Compound	Symmetry	Case	Method	Remark	Result	measured
rhombohedral AlBNP	R3m	[1-100], [0001] shear strain component = +1.5%	PBE+D3(BJ)	-	average distance from each atom to its closest neighbor 1.763 Å; shortest bond length from N to its first coordination sphere 1.591 Å; longest N bond length in the first coordination shell 1.591 Å	-
Al2AsP	P-4m2	1 + 1 superlattice	revTPSS	-	volume per atom 21.7 Å3/atom	-
tetragonal PtS	P42/mmc	uniaxially strained by +1.5% along [001]	PBEsol	-	volume per atom 18.3 Å3/atom	unstrained PtS (P42/mmc): volume = 18.36 Å³/atom (diffraction)
orthorhombic Sc2GaN3	Immm	-	PBE	-	CBM effective mass 0.39 m_0	-
cubic Cs2AgYBr6	Fm-3m	-	HSE06@PBE	-	calculated band gap 4.55 eV	-
HfTi2C2N	P-3m1	-	PBE	doubtful: it includes the strain energy of another functional's geometry	formation energy per atom -1.22 eV/atom	-
Ruddlesden-Popper Ba2SnO4	I4/mmm	pressurized to 3 GPa	PBEsol	without LO-TO splitting	highest phonon wavenumber at q = 0 (without LO–TO splitting) 641 cm-1	-
D022 HfAl3	I4/mmm	-	WC	-	density of states N(E) averaged over approximately E_F ± 0.2 eV 0.319 states/eV per atom; average v_F 6.417 10⁵ m/s	-
trigonal NiRu2Ga3	P-3m1	-	LDA	doubtful: it includes the strain energy of another functional's geometry	formation energy per atom -0.37 eV/atom	-
trigonal ZrNbC2	P-3m1	-	PBE	-	density of states N(E) averaged over approximately E_F ± 0.2 eV 0.351 states/eV per atom; average v_F 5.066 10⁵ m/s	-
tetragonal TiTa2NbN4	I-4m2	lattice fixed to that of TiTa2NbC4	PBE	-	density of states N(E) averaged over approximately E_F ± 0.2 eV 0.483 states/eV per atom	-
AlB2-type MgB2	-	uniaxially strained by +1.6% along [0001]	PBEsol	-	lattice parameter a 3.062 Å; unit cell dimension c 3.547 Å; ρ 2.648 g cm⁻³; average distance from each atom to its closest neighbor 2.013 Å; shortest bond length from Mg to its first coordination sphere 2.504 Å; longest Mg bond length in the first coordination shell 2.504 Å	unstrained MgB2 (AlB2 type, P6/mmm): a = 3.083, c = 3.521 Å; unstrained MgB2 (hexagonal, P6/mmm): density = 2.63 g/cm³ (theoretical density from lattice)